At the PBEsol level, the (10-10) surface plane of scandium indium nitride (Sc2InN3) [P-3m1] (5.6 Å thick layer) shows a work function of 2.97 eV.
According to LDA, a (110) slab of lanthanum selenide (LaSe) (roughly 8 angstroms thick) has a work function of 2.79 eV.
At the PBE+D3(BJ) level, a free-standing 2D crystal of tin copper oxide (SnCuO2) [P4mm] (2 ML) (remark: doubtful) shows a work function of 5.17 eV.
At the PBEsol level, the (001) ZrSi2-type HfSi2 surface (5.5 Å thick layer) shows a work function of 4.39 eV. As measured, HfSi2 (Cmcm) has a work function of 4.51 eV (298 K).
At the PBE level, a free-standing 2D crystal of Pt2STe [R3m] (2 ML) (remark: doubtful) shows a work function of 4.61 eV.
According to PBEsol, the (110) surface plane of chromium titanium hafnium nitride (CrTiHfN3) [I4mm] (4.3 Å thick layer) has a work function of 2.75 eV.
At the LDA level, a free-standing 2D crystal of Sb2STe2 [R3m] (3 ML) (remark: doubtful) shows a work function of 5.94 eV. In the lab, Sb2STe2 (R-3m) shows a work function of 5 eV (single crystal, (0001) face, two-photon photoemission).
At the LDA level, the (100) WGeSi surface [I4mm] (8.1 Å thick layer) shows a work function of 5.08 eV.
At the r2SCAN level, a (110) film of CoFe (about 10 Å thick, with Al for the outermost Fe) shows a work function of 4.72 eV.
According to PBEsol+D3(BJ), the (11-20) CuGaOS surface [P3m1] (6.9 Å thick layer) (remark: doubtful) has a work function of 4.91 eV.
At the r2SCAN level, the (110) surface of full-Heusler NbFe2Al [Fm-3m] (8.4 Å film) (remark: doubtful) shows a work function of 4.44 eV.
At the PBEsol level, the (010) GeCSi6 surface [Cm] (7.4 Å thick layer) shows a work function of 4.82 eV.